compound; symmetry; case; method; V/N [Å^3/atom]; experimental value
AlB2-type CrB₂; -; (0001) biaxial strain, ε = -1.5%; DFT (PBEsol); 7.3; unstrained CrB2 (P6/mmm): volume = 7.82 Å³/atom (diffraction)
hexagonal Sn₃RuY₃Ge₂; P-62m; -; r2SCAN+SOC; 22.4; -
tetragonal NiTa₇; I4/mmm; at 3 GPa; r2SCAN meta-GGA; 16.9; -
Li2Ga2Se3Te; C2; -; SevenNet-0 (machine-learned potential); 25.6; -